Calculated properties

Task: estimate the DFT-PBEsol result for Ta5CrC3Si3 [Cm].
Answer: DOS within ~0.4 eV of EF 0.431 states/eV per atom

Task: estimate the PBE+D3(BJ) result for 3R-MoS₂ (+1.5% biaxial strain in the (0001) plane).
Answer: atomic volume 17.5 Å³ per atom
In the lab, unstrained MoS2 (R3m) shows a volume of 17.73 Å³/atom (diffraction).

Q: What does hybrid DFT (HSE06) give for a 2D sheet of CoF₂?
A: The maximum local spin moment is 2.771 Bohr magnetons.

Q: What does DFT-PBE give for ReTcB₄ [C2/m] (remark: doubtful: it includes the strain energy of another functional's geometry)?
A: The enthalpy of formation is -0.46 eV per atom.

Task: estimate the SevenNet-l3i5 (machine-learned potential) result for V₆AlP [Pm3̄].
Answer: compression modulus 178 GPa

Q: What does DFT (r2SCAN) give for Ti₄Pt₃PdSi₈ [Pm]?
A: The computed energy band gap is 0.00 eV.

Task: estimate the SevenNet-l3i5 (machine-learned potential) result for FeCoPtNi [Pmmm] (+1.6% biaxial strain in the (001) plane, other dimensions held).
Answer: E_strain 8.247 meV/atom and mean in-plane stress σ∥ (positive = tensile) 6.410 GPa

Q: What does DFT (r2SCAN) give for GaAlP₂ [R3m]?
A: The atomic volume is 20.4 Å³ per atom.

Task: estimate the SevenNet-l3i5 (machine-learned potential) result for Ge5Sn [P2/m] (+2.4% biaxial strain in the (001) plane).
Answer: atomic volume 26.2 Å³ per atom

Task: estimate the WC result for KNaH2Te2 [Pm] (+1.2% uniaxial strain along [010]).
Answer: directional harmonic mean hole mass ⟨1/mh*⟩⁻¹ 0.519 m_0, E_strain 0.131 meV/atom and uniaxial stress (+ tensile, − compressive) 0.148 GPa

Task: estimate the DFT-PBEsol result for Li₂TaVO₆ [R3̄].
Answer: atomic volume 9.8 Å³ per atom

Task: estimate the DFT (LDA) result for tetragonal ZrO₂.
Answer: computed direct gap Eg,dir 3.996 eV
Experiment gives ZrO2 (tetragonal, P42/nmc) a smallest direct gap of 5.87 eV (film, nanostructure, 5 nm layers in Al2O3 nanolaminate, Al2O3 absorption subtracted, optical transmission and reflection).

Q: What does RPBE give for TiSiC₂ [P6₃mc]?
A: The electron band mass is 0.38 m_0.

Task: estimate the optB88-vdW result for Al₂B₄N₅Sb [P3m1] (remark: doubtful: the k-mesh, or the interpolation on it, may be too coarse).
Answer: DOS within ~0.4 eV of EF 0.129 states/eV per atom

Q: What does revTPSS give for Sr₂HfSnO₆ [I4/m] (remark: doubtful: it includes the strain energy of another functional's geometry)?
A: The enthalpy of formation is -2.90 eV per atom.

Q: What does MACE-MPA-0 (machine-learned potential) give for Hf4Zr2CN5 [Cm]?
A: The lowest optical-branch frequency at the BZ center (negative for an imaginary mode) is 89.57 cm^-1.

Q: What does DFT (r2SCAN) give for hexagonal CrSi₂ (at 1.5 GPa)?
A: The atomic volume is 11.5 Å³ per atom.
As measured, CrSi2 (P6422) at ambient pressure has a volume of 12.02 Å³/atom (diffraction).

Q: What does PET-OMat-S (machine-learned potential) give for Ti₂Nb₃CrN₆ [P3m1] (+1% uniaxial strain along [11-20])?
A: The atomic volume is 10.2 Å³ per atom.

Task: estimate the DFT-PBE result for Au₂Ag₂SnSb [Pmm2].
Answer: enthalpy of formation 0.02 eV per atom

Task: estimate the HSEsol result for a 2D sheet of SnGeSe₄ (-2.4% biaxial strain in its plane) (remark: doubtful: the step to a band edge, which was taken from another method's bands, may not hold here).
Answer: electron affinity 5.30 eV

Task: estimate the PET-OMAD-S (machine-learned potential) result for HfSiC2 [P63mc].
Answer: lowest optical-branch frequency at the BZ center (negative for an imaginary mode) 44.97 cm^-1

Task: estimate the PET-MAD-S 1.6 (machine-learned potential) result for In₂YAlN₄ [Cm].
Answer: compression modulus 138 GPa

Q: What does PET-OMAD-S (machine-learned potential) give for Pb₅STe₄ [I4/mmm] (-1.5% uniaxial strain along [100])?
A: The E_strain is 0.748 meV/atom and the uniaxial stress (+ tensile, − compressive) is -0.491 GPa.

Q: What does PET-MAD-S 1.6 (machine-learned potential) give for InScN₂ [P3m1]?
A: The lowest optical-branch frequency at the BZ center (negative for an imaginary mode) is 128.4 cm^-1.